C5H6N2S (C2/c): calculated and measured properties

Volume: calculated: r2SCAN+rVV10 9.98 Å³/atom | expt.: 10.63 Å³/atom (293 K, diffraction)